Simulation summary

compound	symmetry	case	method	result	measured
WEuO2N	P4/mmm, tetragonal	-	r2SCAN	modulus of rigidity (G) 116 GPa; Young's modulus E 299 GPa	-
RhRbO2	R-3m, rhombohedral	-	PBE	modulus of rigidity (G) 65 GPa; Young's modulus E 163 GPa	-
MoVMg2O6	R3, rhombohedral	-	r2SCAN	cell volume per atom 10 Å³/atom	-
Zr3Sc3N2S4	P3m1, trigonal	-	r2SCAN	crystallographic density Dx 5.01 g/cc; energy of cohesion 6.20 eV atom⁻¹; density of states at the Fermi energy 0.302 per eV per atom	-
WBr2Cl2	Cmmm	-	r²SCAN+U+rVV10	enthalpy of formation -0.8 eV atom⁻¹	-
RbBrCl	I4/mmm, tetragonal	-	r²SCAN+rVV10	cell volume per atom 35 Å³/atom	-
MoCuRb2F6	Fm-3m, cubic	-	PBE	magnetization M 0.0 Bohr magnetons per atom	-
ScYLi2O4	P2/c, monoclinic	-	HSE06	calculated direct band gap 6.05 eV	-
V2CdCeO8	I-4m2, tetragonal	-	r2SCAN	crystallographic density Dx 4.95 g/cc; energy above the convex hull of competing phases -12 meV atom⁻¹; energy of cohesion 5.76 eV atom⁻¹	-
Ag7Hf2	I4/mmm, tetragonal	-	r2SCAN	crystallographic density Dx 11.15 g/cc; energy above the convex hull of competing phases 29 meV atom⁻¹; energy of cohesion 3.67 eV atom⁻¹; density of states at the Fermi energy 0.30 per eV per atom	-
NiScGe	P6_3/mmc, hexagonal	-	r2SCAN	bulk modulus K 124 GPa	-
Tc2ScU	R-3m, rhombohedral	-	r2SCAN	crystallographic density Dx 10.57 g/cc; energy above the convex hull of competing phases 9 meV atom⁻¹; energy of cohesion 5.77 eV atom⁻¹; density of states at the Fermi energy 0.67 per eV per atom	-
beta-platinic oxide	-	NM calculation	r2SCAN	enthalpy of formation -0.6 eV atom⁻¹	PtO2 (phase not stated): formation enthalpy = -133.3 kJ/mol, or -0.4605 eV/atom
AlNaGe	P4/nmm, tetragonal	-	PBE	crystallographic density Dx 3.13 g/cc; energy above the convex hull of competing phases -87 meV atom⁻¹; energy of cohesion 2.94 eV atom⁻¹; density of states at the Fermi energy 0.18 per eV per atom	-
beta-Zn2BaAs2	-	-	HSE06	calculated direct band gap 0.82 eV	-
NiCuSi	P-62m	-	r2SCAN	magnetization M 0.0 Bohr magnetons per atom	-
AlFe8	R-3, rhombohedral	-	r2SCAN	enthalpy of formation -0.1 eV atom⁻¹	-
Cu2Na3SiP3	Pmmn, orthorhombic	-	r²SCAN+rVV10	calculated Eg 0.0 eV	-
Rh2GdSi	Cmcm, orthorhombic	-	r2SCAN	calculated Eg 0.0 eV	-
L12 scandium trialuminide	Pm-3m, cubic	-	r2SCAN	enthalpy of formation -0.5 eV atom⁻¹	formation enthalpy = -174 kJ/mol (L12 ordered cubic, 300 K)
MnCoMgO4	Imma, orthorhombic	-	r²SCAN+U	crystallographic density Dx 4.60 g/cc; energy above the convex hull of competing phases 37 meV atom⁻¹	-
LuCl3 (lutetium trichloride)	R-3, rhombohedral	-	HSE06+D3	enthalpy of formation -2.5 eV atom⁻¹	LuCl3 (C2/m): formation enthalpy = -226 kcal/mol, or -2.45 eV/atom (298 K, critical evaluation of experiments)
PdK4Se4S	Pmm2, orthorhombic	-	HSE06	calculated direct band gap 1.86 eV	-
Rb2PH2	Imm2, orthorhombic	-	r2SCAN	magnetization M 0.0 Bohr magnetons per atom	-